First-principles data

Q: What does MACE-MPA-0 (machine-learned potential) give for LuMgOP (space group R-3m)?
A: The formation energy is -2.08 eV per atom.

Q: What does HSE06 give for AgGaGeS4 (space group I-4)?
A: The volume is 23.1 Å³ per atom.

Q: What does r2SCAN give for CsF6LiPd (space group P312)?
A: The volume is 17.5 Å³ per atom.

Task: estimate the r2SCAN+SOC result for BiLaRb2S2Te2 (space group P2/m).
Answer: formation energy -1.33 eV per atom

Task: estimate the SOGGA result for As2In5P3 (space group I-4m2).
Answer: computed smallest direct gap 0.244 eV
In experiments on As2In5P3 (alloy, F-43m), the band gap is 0.93 eV (film, 4 K, photoluminescence).

Q: What does r2SCAN give for Y2TiNbGe2 (space group P-4m2) (on the lattice of Sc2TiNbGe2)?
A: The resistivity times mean free path, ρλ (in the basal plane) is 15.44 10⁻¹⁶ Ω m² and the resistivity times mean free path, ρλ (along c) is 48.02 10⁻¹⁶ Ω m².

Task: estimate the optB88-vdW result for Fe2Zn3 (space group P-3m1) (remark: doubtful: it includes the strain energy of another functional's geometry).
Answer: formation energy 0.14 eV per atom

Q: What does HSE06 give for Ga2PAs (space group Pmn21)?
A: The computed band gap is 2.03 eV.
Experimentally, Ga2PAs (alloy, F-43m) has a band gap of 2.0 eV (300 K).

Task: estimate the PET-MAD-S 1.6+D3(BJ) (machine-learned potential) result for ScSbO4 (space group P21/c).
Answer: lowest optical phonon at the zone centre (negative if imaginary) 119.0 cm⁻¹, mean lattice thermal conductivity at 300 K 22.41 W/(m K) and mean lattice thermal conductivity at 300 K with a single isotope of each element 22.50 W/(m K)

Q: What does PBEsol give for Cs5AuCl4 (space group I4/mmm)?
A: The electron effective mass is 0.43 electron masses.

Q: What does HSE06 give for orthorhombic AlO3Y?
A: The computed band gap is 7.38 eV.

Task: estimate the r2SCAN result for Co4GeSi (space group P4/mmm) (remark: doubtful).
Answer: spin polarisation near the Fermi level -68.04 %, largest spin moment on one atom 0.772 μB and energy of mixing from Co2Si and Co2Ge in the Fm-3m structure -7.244 meV/atom

Q: What does r2SCAN give for Be3Se5Zn2 (space group R3m)?
A: The computed smallest direct gap is 2.883 eV.

Q: What does HSE06 give for SrCa2Zn3 (space group P4/mmm)?
A: The lowest optical phonon at the zone centre (negative if imaginary) is 67.04 cm⁻¹.

Task: estimate the SOGGA11 result for Li3CrMo2O6 (space group C2/m) (remark: not the ground state).
Answer: computed band gap 0.00 eV

Task: estimate the PET-OMat-S (machine-learned potential) result for In2S2Te (space group Immm).
Answer: bulk modulus 36 GPa

Task: estimate the PET-OMAD-S (machine-learned potential) result for Al3Ca2GaZn4 (space group C222).
Answer: volume 18.5 Å³ per atom

Q: What does optB86b-vdW give for CdPdPt (space group C2/m) (with the lattice vectors of PtPdIn)?
A: The density of states within about 0.2 eV of the Fermi level is 0.585 states/eV per atom.

Task: estimate the PET-OMAD-S (machine-learned potential) result for GaN6Sc5 (space group Cm).
Answer: shear modulus (Hill average) 47.25 GPa, Young's modulus (Hill average) 128.0 GPa, highest zone-centre vibration of the computed cell 597.1 cm⁻¹, energy of mixing from GaN and ScN in the F-43m structure 30.26 meV/atom, Poisson's ratio (Hill average) 0.354 and longitudinal speed of sound in a polycrystal 7.398 km/s

Q: What does WC give for Ir5Pt (space group Cmmm) (+2% biaxial strain in the (001) plane)?
A: The density of states within about 0.2 eV of the Fermi level is 1.057 states/eV per atom.

Q: What does rVV10 give for InGaSSe (space group P63mc)?
A: The formation energy is -0.55 eV per atom.

Q: What does PBEsol give for moncheite (PtTe2) ((0001) in-plane biaxial strain of -2.4%) (remark: doubtful: it relaxed to a cell whose proportions differ from the given one's by over 8%; without LO-TO splitting)?
A: The highest zone-center phonon is 178 cm⁻¹.

Task: estimate the r2SCAN result for Ag2SrZn (space group R3m).
Answer: density of states within about 0.2 eV of the Fermi level 0.414 states/eV per atom, mean Fermi velocity 7.907 10⁵ m/s, Drude plasma energy (mean over directions) 5.756 eV, Drude plasma energy (in the basal plane) 6.588 eV, Drude plasma energy (along c) 3.548 eV and resistivity times mean free path, ρλ (mean over directions) 13.61 10⁻¹⁶ Ω m²

Q: What does MACE-MPA-0 (machine-learned potential) give for Al4CuTi (space group P4/mmm)?
A: The shear modulus (Hill average) is 31.20 GPa, the Young's modulus (Hill average) is 83.93 GPa, the elastic constant C11 is 106.7 GPa, the elastic constant C12 is 91.10 GPa, the elastic constant C13 is 74.07 GPa and the elastic constant C33 is 121.2 GPa.